Computed values

With PBEsol+DMFT, we obtain for tetragonal BaYMn₄P₄ in P4/mmm (at a pressure of 1.5 GPa) a largest lasting moment of a d shell in the paramagnet of 1.155 μB, a largest instantaneous moment of a d shell of 2.199 μB and a mass enhancement of the quasiparticles of 2.607.
Calculations on MnPtFeSn in F-43m (at 4 GPa) with PET-OMat-S (machine-learned potential) yield a volume of 14.9 Å³/atom.
Calculations on tetragonal LaTaN₂O in P4mm with DFT-r2SCAN yield a volume of 13.6 Å³/atom.
With DFT-PBEsol, we obtain for TaNbSe5 in P4/nmm a formation energy of -0.31 eV/atom.
With DFT-r2SCAN, we obtain for tetragonal Hf₂IrPtCu₂Al₂ in P4̄m2 a density of states within about 0.2 eV of the Fermi level of 0.466 states/eV per atom.
With PBEsol+DMFT, we obtain for orthorhombic Al₄ZrNbO₁₀ in Amm2 a largest lasting moment of a d shell in the paramagnet of 0.838 μB and a largest instantaneous moment of a d shell of 1.498 μB.
With DFT (LDA), we obtain for monoclinic ordered SnHf₀.₂₅Zr₀.₇₅S₃ in Pm (remark: doubtful: it includes the strain energy of another functional's geometry) a formation energy of -1.31 eV/atom.
With DFT-r2SCAN, we obtain for rhombohedral NaZn₄As₃ in R3̄m a volume of 20.2 Å³/atom. In the lab, it shows a volume of 20.61 Å³/atom (200 K, diffraction).